Task: estimate the DFT-r2SCAN result for Cs2RbBr3F6 (C2/m, No. 12).
Answer: mean electronic relative permittivity 2.122 and long-wavelength refractive index (mean over directions) 1.457

Task: estimate the mBEEF result for HfTaGe (Fmmm, No. 69).
Answer: volume 17 Å³ per atom

Task: estimate the DFT-PBEsol result for Fr3HBrCl (C2/m, No. 12).
Answer: bulk modulus 11 GPa

Task: estimate the DFT (LDA) result for SrGe2Br6 (C2/m, No. 12) (remark: doubtful: it includes the strain energy of another functional's geometry).
Answer: formation energy -1.4 eV per atom

Q: What does rVV10 give for Hf3Zr2SSe9 (P3m1, No. 156)?
A: The formation energy is -1.3 eV per atom.

Task: estimate the DFT-HSE06 result for D019 Fe3Sn (P63/mmc) (+0.5% uniaxial strain along [1-100]).
Answer: volume 15 Å³ per atom
Measurements on unstrained Fe3Sn (P63/mmc) find a volume of 13.98 Å³/atom (diffraction).

Q: What does r2SCAN+D3(BJ) give for Cu2SnGaP4 (I-4, No. 82)?
A: The volume is 19 Å³ per atom.

Q: What does RS-DDH give for Cs2HgClBr3 (Immm, No. 71)?
A: The calculated smallest direct gap is 4.117 eV.

Task: estimate the r2SCAN-L result for Nb2WAu2 (I4/mmm, No. 139).
Answer: volume 17 Å³ per atom

Task: estimate the PET-OMAD-S (machine-learned potential) result for chalcopyrite BeSiAs2.
Answer: mean lattice thermal conductivity at 300 K 99.95 W/(m K), lattice thermal conductivity across the c axis at 300 K 98.93 W/(m K), lattice thermal conductivity along the c axis at 300 K 102.0 W/(m K) and mean lattice thermal conductivity at 300 K with a single isotope of each element 100.7 W/(m K)

Task: estimate the DFT-HSE06 result for ScAl4As5 (I-4) (on the lattice of GaAl4As5).
Answer: calculated band gap 2.3 eV

Q: What does AK13 give for Rb2CaZnF6 (Fm-3m)?
A: The mean electronic relative permittivity is 2.059, the long-wavelength refractive index (mean over directions) is 1.435 and the birefringence (extraordinary less ordinary index) is 0.000.